{"compound": "Ni8SiGe3", "space_group": "P-6m2", "method": "DFT (PBE)", "formation energy from the elements [eV per atom]": -0.33}
{"compound": "HfO2", "space_group": "P42/nmc", "method": "DFT (r2SCAN)", "formation energy from the elements [eV per atom]": -3.88, "experiment": "HfO2 (phase not stated): formation enthalpy -271 kcal/mol (298 K)"}
{"compound": "MoReSe4", "space_group": "P-6m2", "method": "rev-vdW-DF2", "formation energy from the elements [eV per atom]": -0.38}
{"compound": "Pb3Zr2O7", "space_group": "I4/mmm", "method": "LAK", "remark": "doubtful: it includes the strain energy of another functional's geometry", "formation energy from the elements [eV per atom]": -2.52}
{"compound": "NiTe", "space_group": "R-3m", "method": "MACE-MPA-0 (machine-learned potential)", "remark": "doubtful: it includes the strain energy of another functional's geometry", "formation energy from the elements [eV per atom]": -0.16, "experiment": "NiTe (NiAs type, P63/mmc): formation enthalpy -8.52 kcal/mol (298 K)"}
{"compound": "Co3PdGeSi3", "space_group": "R3", "method": "DFT (r2SCAN)", "remark": "doubtful: it includes the strain energy of another functional's geometry", "formation energy from the elements [eV per atom]": -0.28}
{"compound": "AgCuI2", "space_group": "P3m1", "method": "SevenNet-l3i5+D3(BJ) (machine-learned potential)", "formation energy from the elements [eV per atom]": -0.31}
{"compound": "LiGaSe2", "space_group": "Ima2", "method": "SevenNet-l3i5 (machine-learned potential)", "formation energy from the elements [eV per atom]": -0.85}
{"compound": "alpha-quartz GeO2", "space_group": "P3121", "method": "DFT (PBE)", "formation energy from the elements [eV per atom]": -1.43, "experiment": "formation enthalpy -550 kJ/mol (298 K, thermochemical tables)"}
{"compound": "WNbVSi6", "space_group": "P2", "method": "DFT (r2SCAN)", "remark": "doubtful: it includes the strain energy of another functional's geometry", "formation energy from the elements [eV per atom]": -0.40}
{"compound": "In4Al2B2Sb3As5", "space_group": "P1", "method": "DFT (r2SCAN)", "formation energy from the elements [eV per atom]": -0.08}
{"compound": "ordered Mg0.5Hg0.5S", "space_group": "R3m", "method": "DFT (r2SCAN)", "formation energy from the elements [eV per atom]": -0.91}
{"compound": "ZrAl2", "space_group": "Fddd", "method": "DFT (LDA)", "remark": "doubtful: it includes the strain energy of another functional's geometry", "formation energy from the elements [eV per atom]": -0.21, "experiment": "ZrAl2 (C14 Laves, MgZn2 type (hP12), P63/mmc): formation enthalpy -168.9 kJ/mol, or -0.5835 eV/atom (298 K, solution calorimetry in liquid Al)"}
{"compound": "PbTiO2Te", "space_group": "Pmm2", "method": "DFT (LDA)", "remark": "doubtful: it includes the strain energy of another functional's geometry", "formation energy from the elements [eV per atom]": -1.61}
{"compound": "ordered Sc0.5Al0.5N", "space_group": "P4/mmm", "method": "DFT (PBEsol)", "formation energy from the elements [eV per atom]": -1.56}
{"compound": "TePBr", "space_group": "P-6m2", "method": "PBE+D3(BJ)", "formation energy from the elements [eV per atom]": 0.31}
{"compound": "Sr2RuSnO6", "space_group": "I4/m", "method": "MACE-MPA-0 (machine-learned potential)", "formation energy from the elements [eV per atom]": -2.10}
{"compound": "Hf2ZrTiS8", "space_group": "P2/m", "method": "PET-OMat-S+D3(BJ) (machine-learned potential)", "formation energy from the elements [eV per atom]": -1.61}
{"compound": "CuAlSiSe4", "space_group": "Aem2", "method": "DFT (r2SCAN)", "remark": "doubtful: it includes the strain energy of another functional's geometry", "formation energy from the elements [eV per atom]": -0.52}
{"compound": "Hf2TiVO8", "space_group": "Pm", "method": "DFT (PBEsol)", "formation energy from the elements [eV per atom]": -2.98}
{"compound": "Ba3Pb3P4S16", "space_group": "C2/m", "method": "DFT (PBE)", "formation energy from the elements [eV per atom]": -0.90}
{"compound": "Rb2Sb2Co2O7", "space_group": "C2/m", "method": "PBE+U", "formation energy from the elements [eV per atom]": -1.66}
{"compound": "Mo3C2P", "space_group": "R32", "method": "DFT (PBE)", "formation energy from the elements [eV per atom]": -0.15}
{"compound": "ordered GeS0.125Se0.875", "space_group": "Pm", "method": "LAK", "remark": "doubtful: it includes the strain energy of another functional's geometry", "formation energy from the elements [eV per atom]": -0.12}